DFT results

Ge2 Ni1 Pd1(100) surface (Pmn21, no. 31), 3.5 Å thick film
functional: DFT-PBE
remark: doubtful: it includes the strain energy of another functional's geometry
E_surf: 0.95 J/m²

Hf1 S1 Se1 (P2/m, no. 10), ultrathin sheet, 2L
functional: r2SCAN+D3(BJ)
CBM depth below vacuum: 5.15 eV

Sn2 W1 (P6222, no. 180)
functional: vdW-DF-cx
remark: doubtful: it includes the strain energy of another functional's geometry
E_f: 0.52 eV per atom

As3 In2 Sb1 (P-6m2, no. 187)
functional: DFT (LDA)
unit-cell parameter a: 3.887 Å
c-axis length: 10.51 Å

Ge1 Pt2 Si1, thin film exposing the (100) face, with a thickness of about 7 Å, orientation given in the ordered crystal's own axes
functional: DFT-PBEsol
E_vac − E_F: 4.85 eV

3R-WS2 (R3m, no. 160)
functional: r2SCAN+rVV10
calculated minimum direct band gap: 2.054 eV
expt.: smallest direct gap 2.06 eV (3R, 77 K, A exciton transition energy, exciton binding not added)

Ge1 Pb3 Sn2 (Imm2, no. 44)
functional: PBE+D3(BJ)
remark: doubtful: it includes the strain energy of another functional's geometry
E_f: 0.26 eV per atom

C7 Ta5 Zr2 (P-1, no. 2)
functional: DFT-r2SCAN
density of states N(E) averaged over approximately E_F ± 0.4 eV: 0.280 states/eV per atom

Au5Sn (R32), In substituting for Sn, 1 in 4
functional: DFT-r2SCAN
unit-cell parameter a: 5.089 Å
c-axis length: 14.73 Å
avg. dopant–NN distance (12 neighbors): 2.952 Å
relative change in volume per atom: -0.316 %

As1 Bi1 In2 (P4mm, no. 99), ultrathin sheet, 3L
functional: DFT-r2SCAN
remark: doubtful
E_vac − E_F: 4.25 eV

Al1 As3 Ga1 In1(11-20) surface (P3m1, no. 156), 6.2 Å thick film
functional: revTPSS
E_vac − E_VBM: 5.13 eV

α-cristobalite-like CO2(100) surface (P41212, no. 92), 9.9 Å thick film
functional: DFT-r2SCAN
calculated VBM–CBM gap: 5.45 eV

scheelite ZrGeO4(001) surface, 10.5 Å thick film
functional: DFT-PBEsol
E_vac − E_VBM: 7.56 eV

S5 Se3 (I4/mmm, no. 139)
functional: r2SCAN+rVV10
density of states N(E) averaged over approximately E_F ± 0.4 eV: 0.497 states/eV per atom

WMo3S4Te4 (Pm), neutral Mo vacancy (site 3 of 3), 24-atom cell
functional: rev-vdW-DF2
average outward displacement of the defect's nearest neighbors: -0.063 Å
largest host-atom relaxation distance: 0.387 Å

Tl6SeI5 (Imm2), far pair
functional: DFT-r2SCAN
remark: doubtful: it includes the strain energy of another functional's geometry
pair association energy (negative favors association): -0.258 eV

Ge1 Hf1 O7 Y2(010) surface (Cm, no. 8), 9.3 Å thick film
functional: TPSS
remark: doubtful: it includes the strain energy of another functional's geometry
E_surf: 1.15 J/m²

B1 N1 (P-6m2, no. 187), ultrathin sheet, 3L
functional: DFT-HSE06
CBM depth below vacuum: 0.83 eV
expt.: B1 N1 (cubic, F-43m): electron affinity -0.3 eV

Co1 Fe4 (C2/m, no. 12)
functional: DFT-PBEsol
spin polarization near the Fermi level: 12.44 %
maximum local spin moment: 2.397 μ_B

MgPbO2 (P4/nmm), (100) surface, 4.0 Å film
functional: LAK
calculated minimum direct band gap: 2.044 eV

Cl3 Cs2 I3 Pt1 (R3m, no. 160)
functional: DFT-PBEsol
hole conductivity effective mass (directional harmonic mean): 1.208 m0

rock-salt KF(001) surface, 16.3 Å thick film
functional: PET-MAD-S 1.6+D3(BJ) (machine-learned potential)
E_surf: 0.34 J/m²

Al2 As1 Ca1 Ga1(11-20) surface (P3m1, no. 156), 8.5 Å thick film
functional: DFT (LDA)
CBM depth below vacuum: 3.82 eV

Al1 Ga1 In1 Sb3 (P3m1, no. 156)
functional: DFT (LDA)
remark: doubtful: it includes the strain energy of another functional's geometry
E_f: -0.09 eV per atom

C1 Mo2 (Pbcn, no. 60)
functional: DFT (LDA)
average volume per atom: 12.0 Å³/atom

Ba5 Si3 (P4/ncc, no. 130)
functional: DFT-PBE
unit-cell parameter a: 8.512 Å
c-axis length: 16.69 Å
expt.: a = 8.465, c = 16.45 Å (298 K, diffraction)

Al1 As3 In2 (Cmc21, no. 36)
functional: DFT-PBEsol
E_f: -0.27 eV per atom

Ge1 N2 Zn1(11-20) surface (R3m, no. 160), 9.7 Å thick film
functional: DFT-HSE06
CBM depth below vacuum: 4.87 eV

C2 Hf1 Zr1 (R-3m, no. 166)
functional: DFT-r2SCAN
density of states N(E) averaged over approximately E_F ± 0.4 eV: 0.139 states/eV per atom

chalcopyrite CuAlS2(110) surface (I-42d, no. 122), 7.4 Å thick film
functional: DFT-PBE
CBM depth below vacuum: 3.64 eV

TaS2, sheet
functional: DFT-r2SCAN
remark: doubtful
density of states N(E) averaged over approximately E_F ± 0.4 eV: 0.591 states/eV per atom

S5 Se3 Sn2 Zr2 (Cm, no. 8), chlorine at the sulfur position (Cl_{S}) (site 2 of 3), substituted fraction x = 1/10
functional: DFT-PBEsol
substitution energy E_sub: -1.01 eV